{"compound": "BiCl5Hg4S2", "space_group": "#4", "method": "hybrid DFT (HSE06)", "calculated min. direct gap [eV]": 3.27, "calculated SOC-corrected band gap [eV]": 2.64, "measured": "band gap 2.52 eV (powder, diffuse reflectance)"}
{"compound": "Sr7V4Te12O41", "space_group": "P-1", "method": "hybrid DFT (HSE06)", "calculated min. direct gap [eV]": 3.99}
{"compound": "CuRbSe4Sm2", "space_group": "#63", "method": "hybrid DFT (HSE06)", "remark": "4f levels left out", "calculated min. direct gap [eV]": 1.80, "calculated SOC-corrected band gap [eV]": 1.60}
{"compound": "N4SiSnZn2", "space_group": "#31", "method": "hybrid DFT (HSE06)", "calculated min. direct gap [eV]": 2.59, "calculated SOC-corrected band gap [eV]": 2.59, "crystallographic density Dx [g/cm³]": 5.90, "energy above the convex hull of competing phases [meV/atom]": 34}